Calculated properties

r2SCAN+SOC predicts that Cu₃SbS₂Te₂ (Cmm2) (in the unit cell of Cu₃VS₂Te₂) has a density of states within about 0.2 eV of the Fermi level of 0.174 states/eV per atom. GW (G0W0@r2SCAN) gives ordered Ga₀.₂₅Al₀.₇₅N (P-43m) a theoretical smallest direct gap of 5.052 eV. Experiment gives Ga0.25Al0.75N (alloy, wurtzite, P63mc) a band gap of 5.25 eV (film, 300 K, deep-UV photoluminescence). DFT (PBEsol) predicts that Ga4N2PSb (Cm) has a lowest optical phonon at the zone centre (negative if imaginary) of 62.82 cm⁻¹. DFT (PBEsol) gives HfZr₃CN₃ (Pm-3m) a volume of 11.9 Å³/atom. PBEsol+DMFT gives Mo₂O₃ (R-3c) (+0.5% axial strain in the [11-20] direction) a largest lasting moment of a d shell in the paramagnet of 0.000 μB, a largest instantaneous moment of a d shell of 1.627 μB and a mass enhancement of the quasiparticles of 1.140. PET-OMAD-S (machine-learned potential) predicts that Cu₂ZnBr₄ (P-42m) (pressure: 1.5 GPa) has a lowest optical phonon at the zone centre (negative if imaginary) of 40.63 cm⁻¹. DFT (PBEsol) gives ordered In₀.₂₅Al₀.₇₅P₀.₅Sb₀.₅ (Amm2) a volume of 25.8 Å³/atom. r2SCAN+D3(BJ) gives Zn₂SnSe₄ (I-4) (remark: doubtful) a static permittivity of 10.4. DFT (r2SCAN) predicts that Mn₂WSi (Ama2) has a transverse speed of sound in a polycrystal of 3.428 km/s and an elastic Debye temperature of 496.2 K. optB88-vdW gives Hf2Ge (I4/mcm) a density of states within about 0.4 eV of the Fermi level of 0.409 states/eV per atom. PET-OMat-S (machine-learned potential) predicts that In₃BNSb₃ (R3m) has a shear modulus (Hill average) of 14.10 GPa, a Young's modulus (Hill average) of 38.15 GPa, an elastic constant C11 of 51.11 GPa, an elastic constant C12 of 26.36 GPa, an elastic constant C13 of 45.46 GPa and an elastic constant C33 of 100.5 GPa. hybrid DFT (HSE06) gives CsKH2 (R3m) a volume of 27.3 Å³/atom.